Crystal; Symmetry; System; Functional; Remark; Result; experimental value
CaCu2Al; R-3m; (10-11) surface; r²SCAN; -; workfunction 2.7 eV; -
Ba₈MnO₃₂Sr₂₃; Pmmm; -; PBE0; the magnetic order is undecided; magnetic moment 0.1 μ_B/atom; -
Ho₅Sb₃; P6₃/mcm; -; r²SCAN; -; "Wulff shape elongation 1; degree of flatness of the equilibrium particle shape 1.05; relative area of the most exposed facet family in the Wulff construction 44 %; weighted surface energy of the Wulff shape 0.98 J m⁻²; formation energy E_f of 5 nm NPs -0.861 eV atom⁻¹; sphericity of the Wulff shape 0.95"; -
Li₃N₂Y; Ia3̄; -; r²SCAN; -; "crystallographic density Dx 3.21 g/cc; E_hull (compound itself excluded from the hull) 10 meV per atom; cohesive energy Ec 4.01 eV atom⁻¹"; -
Mg₃Pd₃Zn₂; R3m; -; r2SCAN+rVV10; -; ΔEf -0.5 eV atom⁻¹; -
Y3Zn11; Immm; -; r²SCAN; -; bulk modulus B 85 GPa; -
CGa₂Ru₂Sr; P4/mmm; -; r²SCAN; -; V/N 16 Å3/atom; -
Cu2BeSnTe4; I-4; -; HSE06; -; calculated Eg 0.9 eV; -
BiNiZn (331); F4̄3m; no spin; r²SCAN; -; E_surf 0.8 J m⁻²; -
Al₅Co₆Ge; Cmmm; -; r²SCAN; -; bulk modulus B 186 GPa; -
Si₂TcZr₂ (221); P4/mbm; -; r²SCAN; -; E_surf 2.1 J m⁻²; -
S₃TaTl; Pnma; -; HSE06; -; "calculated lowest direct bandgap 1.12 eV; calculated Eg^SOC 1.10 eV"; band gap = 0.78 eV (chain structure of edge-sharing double octahedra, powder, optical measurement), optical gap = 0.78 eV (at an unstated temperature)